HSE06@PBE gives calcium hafnate (Pm3̄m) (using the SrHfO₃ cell parameters) a theoretical bandgap of 5.20 eV.

r2SCAN meta-GGA predicts that CrFeO3 (R32) has a maximum atom-resolved spin moment of 3.999 Bohr magnetons.

LDA (VWN) predicts that Al₂SeS (P3̄m1) has a theoretical lowest direct bandgap of 2.258 eV.

As measured, Bi2O3 (P-421c) has a volume of 16.88 Å³/atom (diffraction). PET-MAD-S 1.6 (machine-learned potential) gives Bi2O3 (P-3m1) a mean atomic volume of 15.3 A^3/atom.